At the DFT (PBE) level, B1 YN (remark: without LO-TO splitting) shows a maximum zone-center phonon frequency (no LO-TO splitting) of 176 cm-1.
At the r2SCAN meta-GGA level, WMo₃Se₈ [Pmm2] (remark: doubtful: it includes the strain energy of another functional's geometry) shows a heat of formation of -0.71 eV/atom.
According to DFT (PBE), ScGaAl₂O₆ [R3] has a volume per atom of 9.9 A^3/atom.
According to WC, BiAlO₃ [P4mm] has a volume per atom of 11.7 A^3/atom.
At the vdW-DF-cx level, B20 RuSi (+3% [111] uniaxial strain) shows a volume per atom of 13.4 A^3/atom.
According to GFN1-xTB (tight binding), ZrSi₂N₄ [Pm] (-2.4% [010] uniaxial strain) has a volume per atom of 12.5 A^3/atom.
In the lab, unstrained ZnO (P63mc) shows a volume of 11.90 Å³/atom (298 K, diffraction). At the MS2 level, ZnO [F4̄3m] (+3% [111] uniaxial strain) shows a volume per atom of 12.0 A^3/atom.
At the PET-MAD-S 1.6 (machine-learned potential) level, HfZrH₄ [Imma] (remark: doubtful: it relaxed to a cell whose proportions differ from the given one's by over 8%) shows a volume per atom of 9.0 A^3/atom.
According to r²SCAN0, Pb₃Ti₂SnO₉ [Pm] ((001) plane strained biaxially by +2.25%) has a calculated Eg (direct) of 4.497 eV.
According to HSE06@PBE, BaPbSn₂O₆ [P4/mmm] (P4/mmm atomic arrangement with 33% mixed pairs) has a calculated VBM–CBM gap of 2.40 eV.
At the DFT (PBE) level, Mg2TiSiO6 [R3] (-3.6% uniaxial strain along [0001], other dimensions held) shows a calculated VBM–CBM gap of 3.42 eV.
At the DFT (PBEsol) level, GaAlN₂ [P3m1] ((0001) plane strained biaxially by -3.6%) shows a calculated Eg (direct) of 2.641 eV.
At the PBE+D3(BJ) level, Ga₄TeSe₃ [P3m1] (remark: without LO-TO splitting) shows a maximum zone-center phonon frequency (no LO-TO splitting) of 302 cm-1.
According to DFT (PBE), YV₈Ni₄ [I4/mmm] has a largest atomic spin magnetic moment of 0.000 μB.
At the r2SCAN meta-GGA level, tetragonal MoSi₂ ((110) plane strained biaxially by -0.75%) shows a near-Fermi-level density of states (DOS, window half-width ≈ 0.2 eV) of 0.070 states/eV per atom.
At the vdW-DF-C09 level, MgCdZnO₃ [P2₁] ((001) plane strained biaxially by -3%) shows a directional harmonic mean hole mass ⟨1/mh*⟩⁻¹ of 0.726 m_0.